Task: estimate the GGA-PBEsol result for Ba2TiSnO6 in P4/mmm, No. 123.
Answer: average volume per atom 13.3 Å3/atom

Task: estimate the GGA-PBE result for a sheet of SrHfTe6 (biaxially strained in plane by +1%).
Answer: average DOS within approximately ±0.2 eV of the Fermi level 0.389 states/eV per atom

Task: estimate the GGA-PBE result for cubic lithium bismuthide.
Answer: Hill shear modulus 21.22 GPa, E_VRH 50.90 GPa, C11 38.76 GPa, C12 22.96 GPa and C44 40.06 GPa

Task: estimate the GGA-PBEsol result for HgP4 in P21/c.
Answer: reciprocal of the direction-averaged inverse hole effective mass 0.243 m₀, Hill shear modulus 20.83 GPa, E_VRH 54.49 GPa, Poisson's ratio (Voigt–Reuss–Hill average) 0.308 and isotropic aggregate V_P 3.810 km/s

Q: What does GFN1-xTB (tight binding) give for TiVN2 in Pmm2 (+2% biaxial strain in the (010) plane)?
A: The average volume per atom is 9.0 Å3/atom.

Task: estimate the GGA-PBEsol result for TiCoSi in P-62m, No. 189 (-1.5% uniaxial deformation along [0001]).
Answer: a-axis lattice constant 5.996 angstrom, unit-cell parameter c 3.629 angstrom, ρ_calc 5.946 g/cm^3, mean nearest-neighbour (NN) spacing 2.394 angstrom, minimum first-shell distance around Si 2.318 angstrom and maximum first-shell Si–neighbour separation r_max 2.584 angstrom

Q: What does GFN1-xTB (tight binding) give for GeSi5C5Sn in P3m1, No. 156 ((0001) biaxial strain, ε = -0.5%)?
A: The average volume per atom is 12.9 Å3/atom.

Q: What does PET-OMat-S+D3(BJ) (machine-learned potential) give for InSbSeTe2 in R3m (remark: without LO-TO splitting)?
A: The highest phonon wavenumber at q = 0 (without LO–TO splitting) is 173 cm^-1.

Task: estimate the GGA-PBE result for B2 MgLu in Pm-3m, No. 221.
Answer: average volume per atom 25.8 Å3/atom
When it is measured, the volume is 25.89 Å³/atom (diffraction).

Task: estimate the r²SCAN result for L11 PdPt in R-3m.
Answer: average volume per atom 15.1 Å3/atom

Q: What does GGA-PBE give for GdHgPb in P63/mmc, No. 194?
A: The formation energy from the elements is -0.34 eV atom⁻¹.

Task: estimate the r²SCAN result for a sheet of BiSBr (bismuth sulfobromide).
Answer: reciprocal of the direction-averaged inverse hole effective mass 0.851 m₀

Task: estimate the GGA-PBE result for a sheet of BiSbTe3.
Answer: in-plane ⟨Y_2D⟩ 51.81 N/m

Q: What does vdW-DF-cx give for perovskite KTO ((001) biaxial strain, ε = +2%)?
A: The calculated energy band gap is 2.07 eV.
Experiment gives unstrained KTaO3 (perovskite, cubic, Pm-3m) a band gap of 3.62 eV (286 K, second of two analyses, Faraday effect).

Task: estimate the mBJ result for YScGa2O6 in R3, No. 146 (remark: doubtful).
Answer: reciprocal of the direction-averaged inverse hole effective mass 2.474 m₀

Task: estimate the revPBE+D3(BJ) result for InSbS3 in R3m, No. 160.
Answer: calculated energy band gap 0.79 eV

Q: What does PET-OMat-S+D3(BJ) (machine-learned potential) give for InGaS2 in P-6m2 (+1.5% biaxial strain in the (0001) plane)?
A: The E_strain is 3.371 meV atom⁻¹ and the mean biaxial stress (tension positive) is 1.533 GPa.

Task: estimate the rSCAN result for 3C-silicon carbide ((111) plane strained biaxially by +2%, remaining dimensions unchanged).
Answer: E_strain 14.61 meV atom⁻¹ and mean biaxial stress (tension positive) 11.57 GPa

Q: What does GW (G0W0@PBEsol) give for ordered In0.5Al0.5N in P3m1, No. 156?
A: The calculated energy band gap is 1.81 eV.
When In0.5Al0.5N (alloy, wurtzite, P63mc) is measured, the optical gap is 2.56 eV (film, sputtered on sapphire, degenerate n-type 10^20-10^21 cm-3, Burstein-Moss shifted).

Task: estimate the r²SCAN result for C15 Be2Ta.
Answer: average volume per atom 11.5 Å3/atom

Q: What does GGA-PBEsol give for Co3Ru in P-6m2, No. 187?
A: The average DOS within approximately ±0.2 eV of the Fermi level is 1.031 states/eV per atom, the average band velocity magnitude at E_F is 3.349 10⁵ m/s, the electron spin polarization in an energy window around E_F is -18.65 % and the maximum local spin moment is 1.671 Bohr magnetons.

Q: What does CHGNet 0.3.0 (machine-learned potential) give for a sheet of MoS2 (molybdenum disulphide)?
A: The in-plane ⟨Y_2D⟩ is 75.50 N/m.

Q: What does LDA give for AlGaO3 in R32, No. 155?
A: The formation energy from the elements is -2.86 eV atom⁻¹.

Q: What does GGA-PBE give for Pd (palladium)?
A: The bulk modulus is 168 GPa.
When it is measured, the bulk modulus is 187 GPa (fcc, 298 K, annealed).

Q: What does GGA-PBE give for YInSc5N7 in Cm, No. 8 ((001) plane strained biaxially by +2%, remaining dimensions unchanged)?
A: The E_strain is 12.78 meV atom⁻¹ and the mean biaxial stress (tension positive) is 7.949 GPa.

Q: What does HSE06@PBE give for t-hafnia ((001) biaxial strain, ε = +1%)?
A: The calculated E_g^dir is 6.468 eV.
Experiment gives unstrained HfO2 (monoclinic, P21/c) a smallest direct gap of 5.61 eV (powder, 300 K, diffuse reflectance).

Q: What does HSE give for a sheet of Cr3CoS4Br4 (+2.4% uniaxial strain along a shortest lattice vector, other dimensions held)?
A: The maximum local spin moment is 3.021 Bohr magnetons.

Q: What does PBE+U give for Na3Fe3TeO8 in C2/m, No. 12?
A: The maximum local spin moment is 4.300 Bohr magnetons.

Q: What does GGA-PBE give for Ge2N2O in Cmc21 (+2.4% biaxial strain in the (100) plane, other dimensions held) (remark: doubtful)?
A: The E_strain is 9.833 meV atom⁻¹.

Task: estimate the optB86b-vdW result for Fe3Co4Ni5 in Pmmm.
Answer: average DOS within approximately ±0.4 eV of the Fermi level 0.916 states/eV per atom, electron spin polarization in an energy window around E_F -52.47 % and maximum local spin moment 2.728 Bohr magnetons

Task: estimate the GGA-PBEsol result for Ta2VC3 in P-3m1, No. 164.
Answer: average volume per atom 10.3 Å3/atom

Task: estimate the PET-MAD-S 1.6 (machine-learned potential) result for In2GaP3 in I-4m2, No. 119.
Answer: min. optical phonon freq. at Γ (imag. as negative) 67.31 cm^-1